Simulation summary

F substituting for O (site 1 of 2) in La6CN2O3 (C2/m) (16.7% F) was studied in DFT-r2SCAN, where its a-axis length equals 16.22 Å, its unit-cell parameter b equals 3.738 Å, its lattice parameter c equals 7.431 Å, its mean dopant-site bond length (CN = 6) equals 2.712 Å and its volume change per atom equals 0.229 %.

Within HSE06+D3, ScTaS4 (#10) is found to have a mean interlayer distance of 5.912 Å.

Within MACE-MPA-0 (machine-learned potential), LiZrCu2Au2 (#44) is found to have a ΔEf of -0.2 eV per atom.

A (10-10)-oriented film of BaGa5 (around 8 angstroms thick, outermost gallium swapped out for platinum) was studied in rMS-RPBEl, where its electron work function equals 3.2 eV.

Within DFT-HSE06, Ni_V in α-Sr2VO4 (substituted fraction x = 1/5) is found to have an average DOS within approximately ±0.4 eV of the Fermi level of 0.035 states/eV per atom, a spin polarization P close to the Fermi level of 99.99 %, a total spin magnetic moment of the cell of 4 Bohr magnetons and a maximum site-projected spin moment of 1.708 Bohr magnetons.

Within DFT-HSE06, Sn2Si2CGe3 (#35) is found to have a ΔEf of 0.3 eV per atom.

CoCu2 (#187) was studied in DFT-HSE06 (remark: doubtful: it includes the strain energy of another functional's geometry), where its ΔEf equals 0.0 eV per atom.

Experimentally, CrMnO4 (Cmcm) has a = 5.588, b = 8.457, c = 6.521 Å (298 K, diffraction, on the paper's own axes). CrMnO4 (Cmcm) was studied in DFT-r2SCAN (remark: not the ground state), where its a-axis length equals 5.561 Å.

Experiment gives ZnS0.5Te0.5 (alloy) a band gap of 2.36 eV. Within DFT-HSE06, Zn2STe (P3m1) is found to have a calculated largest Eg near the Fermi energy of 1.291 eV and a calculated ε(lowest unoccupied) − ε(highest occupied) of 1.291 eV.

A (0 1 0) slab of YWO4 (#65) (6.9-Å-thick slab) was studied in DFT (LDA), where its average DOS within approximately ±0.2 eV of the Fermi level equals 0.662 states/eV per atom.

Within revTPSS, Pb2SnSTe2 (#164) is found to have a directional harmonic mean hole mass ⟨1/mh*⟩⁻¹ of 0.110 mₑ.

Within DFT-r2SCAN, a (1 0 0) slab of manganese aluminum germanide (#62) (9.3-Å-thick slab) is found to have a magnetic moment of 1.0 μB per atom.

Within DFT-HSE06, a (1 1 0) slab of NiZnAl4 (#141) (10.2-Å-thick slab) is found to have an average DOS within approximately ±0.2 eV of the Fermi level of 0.329 states/eV per atom.

Within DFT-HSE06, Y substituting for Sc in ScCuZrSe4 (Imma) (1 in 4) is found to have a substitution energy E_sub of -0.3 eV.

Within SOGGA, NbV5IrAu (#25) is found to have a volume of 14 Å3/atom.

Within DFT-r2SCAN, a (1 0 0) slab of double perovskite strontium cobalt tungstate (#87) (11.0-Å-thick slab) (remark: not the ground state) is found to have a magnetic moment of 0.3 μB per atom.

Measurements on W0.2Mo0.8Se2 (alloy, P63/mmc) find a smallest direct gap of 1.55 eV (single crystal, 300 K, A exciton transition energy, exciton binding not added, piezoreflectance). Within HSE06+D3(BJ), ordered W0.2Mo0.8Se2 (#8) is found to have a calculated largest Eg near the Fermi energy of 1.413 eV and a calculated ε(lowest unoccupied) − ε(highest occupied) of 1.413 eV.

Within MS-PBEl, neutral La_i in LaSc3Zn4 (#123) (32 atoms/cell) is found to have an average DOS within approximately ±0.4 eV of the Fermi level of 0.809 states/eV per atom.

A (1 0 0) slab of Ni3GeSi2 (#11) (11.4-Å-thick slab) was studied in DFT-r2SCAN, where its average DOS within approximately ±0.2 eV of the Fermi level equals 0.336 states/eV per atom.

Ag6ZnO8 (#225) was studied in DFT (LDA), where its average DOS within approximately ±0.4 eV of the Fermi level equals 0.466 states/eV per atom.

The (110) surface of Ag5Ga4 (I4/mmm) (21.0 Å film) was studied in GAM (remark: doubtful: the cells may differ in a second way, such as a distortion that only some of them made, so their differences needn't come from the stated change), where its electron work function equals 4.1 eV.

Within AM05, Zn_Ge (next to 3 Hf and 6 Rh) in HfRhGe (#157) (substituted fraction x = 1/9) is found to have an average DOS within approximately ±0.4 eV of the Fermi level of 0.576 states/eV per atom.

Within DFT-PBEsol, the (010) surface of Au2ZnAl2 (Pmmn) (10.8 Å film) is found to have a surface energy of 1.1 J m⁻².

Neutral V_Pt (site 1 of 4) in Pt9Cu2In (#123) (24 atoms/cell) was studied in DFT-PBEsol, where its average DOS within approximately ±0.4 eV of the Fermi level equals 0.842 states/eV per atom.

Cs2K2HgSb2 (#166) was studied in DFT (LDA) (remark: doubtful: it includes the strain energy of another functional's geometry), where its ΔEf equals -0.5 eV per atom.

Within DFT-r2SCAN, Ga12Al4AsN13P2 (#156) (well-separated dopants) is found to have an a-axis length of 6.585 Å, a lattice parameter c of 21.67 Å and a shortest As···As pair distance d_min of 5.252 Å.

A (0 1 0) slab of Nb8Fe (#69) (9.7-Å-thick slab) was studied in TASK, where its electron work function equals 3.4 eV.

Within DFT-r2SCAN, AgCu2Al4 (#107) is found to have an average DOS within approximately ±0.4 eV of the Fermi level of 0.332 states/eV per atom.

HgIn2PbCl4 (#12) was studied in PET-OMat-S (machine-learned potential), where its Voigt–Reuss–Hill shear modulus equals 5.66 GPa, its aggregate Young's modulus Y (VRH) equals 14.49 GPa, its Poisson's ratio (Hill) equals 0.280, its aggregate compressional wave velocity VP equals 1.927 km/s, its transverse elastic wave velocity in the polycrystal equals 1.065 km/s and its Debye temperature derived from elastic moduli equals 110.8 K.

Measurements on bulk BiOBr (P4/nmm) find a smallest direct gap of 3.0 eV (293 K, optical absorption). A sheet of tetragonal BiOBr (P4/nmm) (3 layers) was studied in r²SCAN+rVV10, where its calculated smallest direct gap equals 3.027 eV.

Within DFT-r2SCAN, Si_In in LiCd2InTe4 (#121) (substituted fraction x = 1/4) (remark: doubtful) is found to have a substitution energy E_sub of 2.1 eV.

Within DFT-PBEsol, neutral V_Pt (6-fold site) in CaMg2Pt9 (#166) (36 atoms/cell) (remark: doubtful: it relaxed to a cell whose proportions differ from the given one's by over 8%) is found to have an average DOS within approximately ±0.4 eV of the Fermi level of 0.664 states/eV per atom.